DFT results

r2SCAN+U gives CoVO(AsO4) (C2/c) a net moment of 0.62 μB per atom.
r2SCAN predicts that RbScCr4Te8 (C2/m) (remark: the magnetic order is undecided) has a net moment of 0.00 μB per atom.
r2SCAN+rVV10 predicts that Cu2S (Fm-3m) has a net moment of 0.00 μB per atom.
Measurements on Ba2CoWO6 (Fm-3m) find a saturation moment per atom of 0.21 μB (in a saturating field, 1.6 K, pulsed-field magnetization). r2SCAN+U gives double perovskite Ba2CoWO6 a net moment of 0.00 μB per atom.